half-Heusler YNiBi, under biaxial strain of -3% in the (001) plane by GGA-PBEsol → volume 20.8 Å³/atom
BiAs3Se2Te4 [R3m] by rev-vdW-DF2 → volume 27.8 Å³/atom
pyrite-type nickel disulfide [Pa$\bar{3}$], under biaxial strain of +1% in the (001) plane by PET-MAD-S 1.6 (machine-learned potential) → volume 14.8 Å³/atom; vs experimental value: unstrained NiS2 (Pa-3): volume = 15.24 Å³/atom (135 K, diffraction)
HfReS$_2$Se$_2$ [P$\bar{6}$m2], under biaxial strain of -2.4% in the (0001) plane by PBE+D3(BJ) → volume 19.7 Å³/atom